First-principles data

Al$_{2}$Mo (space group Cmcm, No. 63); PBEsol+DMFT; computed band gap: 0.00 eV [experimental value: Al2Mo (phase not stated): band gap 0 eV (metallic, no gap)]
Cu$_{4}$Sc$_{3}$Ge$_{4}$ (space group Immm, No. 71); r²SCAN; lattice constant a: 4.005 Å; lattice constant b: 6.508 Å; lattice constant c: 13.28 Å
Sc$_{4}$CBiPb (space group Cmcm, No. 63); HSE; computed band gap: 0.00 eV
TlTi$_{3}$C (space group Pm$\bar{3}$m, No. 221); HSEsol; volume: 14.7 Å³/atom
magnesium metatitanate (space group P$\bar{1}$, No. 2); r²SCAN; volume: 14.2 Å³/atom [experimental value: MgTiO3 (R-3): volume 10.25 Å³/atom (diffraction)]
Cd$_{5}$S$_{2}$Se$_{3}$ (space group C2, No. 5); TM (remark: doubtful: it includes the strain energy of another functional's geometry); formation energy: -0.55 eV/atom
Zn$_{2}$MgSe$_{2}$Te (space group P3m1, No. 156), neutral tellurium-on-selenium antisite defect (site 3 of 4), 48-site supercell; MGGAC; computed widest gap near the Fermi level: 1.702 eV; computed gap between filled and empty levels: 1.702 eV
HgO (space group P3221), Tl substituting for Hg, 1 in 12; r²SCAN (remark: doubtful: it includes the strain energy of another functional's geometry); substitution energy: -0.08 eV
InYSe$_{3}$ (space group R3c, No. 161), neutral selenium vacancy, vs. pure elements, 30 atoms/cell; HSE; formation energy: 2.19 eV
Ga$_{2}$Sc$_{3}$N$_{5}$, (001) slab, thickness ≈ 8 Å, indexed as {110} in the underlying cubic cell, Sb substituted for the outermost N; GGA-PBEsol; density of states within about 0.2 eV of the Fermi level: 0.584 states/eV per atom
Li2PdI6 (space group P-31m); rev-vdW-DF2; lowest optical phonon at the zone centre (negative if imaginary): 40.57 cm⁻¹
W2MoCrN4 (space group P-6m2); PBEsol+DMFT; largest lasting moment of a d shell in the paramagnet: 0.779 μB; largest instantaneous moment of a d shell: 2.061 μB; mass enhancement of the quasiparticles: 1.415